Calculated properties

Within r²SCAN, Zr3N2 [R-3c] (-1% biaxial strain in the (10-10) plane) is found to have an atomic volume of 14.3 Å³/atom.

Within vdW-DF2, InGa<sub>3</sub>Se<sub>3</sub>S [P3m1] (under uniaxial strain of +3% in the [1-100] direction) is found to have an atomic volume of 29.4 Å³/atom.

Within PBEsol, InY<sub>2</sub>AlN<sub>4</sub> [P3m1] (P3m1-type order, 40% pairs of dissimilar atoms) is found to have an atomic volume of 15.4 Å³/atom.

In experiments on unstrained LiH2OCl (Cmcm), the volume is 11.26 Å³/atom (173 K, diffraction). LiH<sub>2</sub>OCl [Cmcm] (under biaxial strain of +1.5% in the (100) plane) was studied in PET-OMat-S (machine-learned potential), where its atomic volume equals 11.5 Å³/atom.

Within optB88-vdW, Ga<sub>2</sub>AlN<sub>3</sub> [Immm] is found to have an atomic volume of 9.4 Å³/atom.

WSe<sub>3</sub> (tungsten triselenide) [Pm-3m] was studied in PBEsol, where its atomic volume equals 29.3 Å³/atom.

Within PBE, MnFe2CoPd8 [Pmm2] is found to have an atomic volume of 14.5 Å³/atom.

Within PBEsol, LiAgPbN2 [P-4m2] is found to have an atomic volume of 14.8 Å³/atom.

In the lab, Cu (Fm-3m) shows a volume of 11.60 Å³/atom (diffraction). Within EAM (force field), Cu [I4/mmm] is found to have an atomic volume of 11.8 Å³/atom.

When SnO2 (P42/mnm) is measured, the volume is 11.92 Å³/atom (diffraction). Within PBEsol, SnO<sub>2</sub> (tin(IV) oxide) [I-42d] is found to have an atomic volume of 22.0 Å³/atom.

LiLaTi<sub>2</sub>O<sub>6</sub> [I-42m] was studied in PBE, where its atomic volume equals 11.5 Å³/atom.

Within MACE-MPA-0 (machine-learned potential), HfSnO4 [Cmmm] (+2% uniaxial strain along [010]) is found to have an atomic volume of 12.9 Å³/atom.